[LAK] Ba2BN2Cl in R-3m, No. 166: volume per atom = 25 A^3/atom
[r²SCAN] NaICl6 in R-3, No. 148: lowest zone-center optical phonon frequency (negative if imaginary) = 71.58 cm⁻¹, average high-frequency dielectric constant = 3.617, directionally averaged long-wavelength refractive index = 1.902, birefringence Δn (n_e − n_o) = -0.029
[PET-OMat-S (machine-learned potential)] Sr2MgTe3 in P-3m1, No. 164 (remark: without LO-TO splitting): highest Γ-point phonon frequency = 214 cm⁻¹
[rVV10] InGa7Se6S2 in P3m1, -2% uniaxial strain along [11-20] (remark: without LO-TO splitting): highest Γ-point phonon frequency = 308 cm⁻¹
[r²SCAN] ordered In0.5Al0.5P in Pmmn, No. 59: DOS near E_F (about ±0.2 eV) = 0.418 states/eV per atom
[evGW@r2SCAN] SnSi4O9 in C2: theoretical minimum direct band gap = 6.201 eV
[vdW-DF3-opt2] InGa2P2As in I-4m2, No. 119, at 6 GPa: volume per atom = 21 A^3/atom
[GAM] Al5PBi2Sb2 in R3m, No. 160: lowest zone-center optical phonon frequency (negative if imaginary) = 30.88 cm⁻¹
[WC] TaPd2 in Immm, No. 71, -2.25% isotropic strain within the (100) plane: DOS near E_F (about ±0.2 eV) = 0.581 states/eV per atom, mean carrier speed at the Fermi energy = 4.751 10⁵ m/s
[LDA] Rb2LiIrI6 in P-3m1, No. 164, at 4 GPa (remark: without LO-TO splitting): highest Γ-point phonon frequency = 318 cm⁻¹
[PET-MAD-S 1.6 (machine-learned potential)] Al3Zn2Sn in P4/mmm, No. 123: G_Hill = 15.61 GPa, VRH Young's modulus = 43.51 GPa, elastic constant C11 = 114.5 GPa, elastic constant C12 = 63.00 GPa, elastic constant C13 = 47.07 GPa, elastic constant C33 = 85.46 GPa
[MACE-MPA-0 (machine-learned potential)] Ga4In2PSb5 in P3m1, No. 156 (remark: without LO-TO splitting): highest Γ-point phonon frequency = 328 cm⁻¹
[HSE06] SrGaAs in P3m1, No. 156: theoretical energy gap = 0.5 eV
[PET-OMat-S (machine-learned potential)] ScIrGa5 in P4/mmm, No. 123: volume per atom = 18 A^3/atom
[r2SCAN+D3(BJ)] ordered In0.75Ga0.25S in R3m, No. 160: electron band mass = 0.19 mₑ
[r²SCAN] HfMoN in P4/nmm, No. 129: length of lattice vector a = 3.180 Å, lattice constant c = 7.799 Å, ρ_calc = 12.15 g cm⁻³, mean nearest-neighbour distance = 2.229 Å
[HSE06] CaY2SnO6 in R3, No. 146, +3% isotropic strain within the (10-10) plane: theoretical minimum direct band gap = 5.199 eV, total energy per atom referenced to zero strain = 16.44 meV atom⁻¹, half-trace of the in-plane stress tensor (compression negative) = 6.215 GPa
[r²SCAN] TaZnGaAl in I-4m2, No. 119: volume per atom = 15 A^3/atom
[LDA] Ti4C3N in Pm-3m, No. 221: bulk modulus K = 294 GPa
[AK13] NaCdP in P4/nmm: electron band mass = 0.38 mₑ
[GGA-PBEsol] MgZn2WAs4 in I-42m: elastic constant C33 = 80.70 GPa, elastic constant C44 = 14.54 GPa, Poisson's ratio (Voigt–Reuss–Hill average) = 0.389, isotropic aggregate V_P = 3.841 km s⁻¹, S-wave velocity of the polycrystalline material = 1.640 km s⁻¹, elastic Debye temperature θ_D = 192.8 K
[GGA-PBEsol] PdCuBiO in P4/nmm, No. 129 (remark: without LO-TO splitting): highest Γ-point phonon frequency = 531 cm⁻¹
[HSE06] 8H-zinc monosulfide, -2.4% isotropic strain within the (10-10) plane (remark: without LO-TO splitting): highest Γ-point phonon frequency = 355 cm⁻¹ [observed: unstrained ZnS (F-43m): highest zone-centre phonon = 276.9 cm⁻¹ (inelastic neutron scattering at room temperature)]
[GGA-PBEsol] InGa3AlP5 in Cm, No. 8: ΔH_f = -0.4 eV/atom